Calculated properties

## HfAu2In (P4/mmm)
hybrid DFT (HSE06) results
volume: 19.7 Å³ per atom
experiment: HfAu2In (Fm-3m): volume 17.28 Å³/atom (diffraction)

## rhombohedral F6IrSr (R-3, no. 148)
hybrid DFT (HSE06) results
volume: 19.2 Å³ per atom

## Ti2N2O (Cmc21)
PET-OMAD-S (machine-learned potential) results
volume: 16.2 Å³ per atom

## tetragonal Br4K2Pd (I4/mmm, no. 139)
rev-vdW-DF2 results
volume: 33.1 Å³ per atom
experiment: Br4K2Pd (P4/mmm): volume 33.79 Å³/atom (diffraction)

## monoclinic AuGa2Mg4Pt3 (C2, no. 5), +3% biaxial strain in the (001) plane
DFT (PBEsol) results
volume: 18.2 Å³ per atom

## cubic Li3P (Pm-3n, no. 223)
vdW-DF2 results
volume: 13.8 Å³ per atom
experiment: Li3P (P63/mmc): volume 14.63 Å³/atom (167 K, diffraction)

## ScGa4N5 (I4/m)
GFN1-xTB (tight binding) results
volume: 10.1 Å³ per atom

## tetragonal Cu2Pd (I4/mmm, no. 139)
EAM (force field) results
remark: doubtful: it relaxed to a cell whose proportions differ from the given one's by over 8%
volume: 13.3 Å³ per atom

## rhombohedral CsI6LaRb2 (R3, no. 146)
DFT (r2SCAN) results
volume: 56.7 Å³ per atom

## cubic Lu2O7Si2 (Fd-3m, no. 227)
PET-MAD-S 1.6 (machine-learned potential) results
volume: 9.7 Å³ per atom
experiment: Lu2O7Si2 (C2/m): volume 12.51 Å³/atom (293 K, diffraction)

## CdAs2 (I4122), -2.25% uniaxial strain along [110]
TM results
volume: 24.2 Å³ per atom

## tetragonal CuTaZn2 (P4mm, no. 99)
DFT (r2SCAN) results
volume: 14.2 Å³ per atom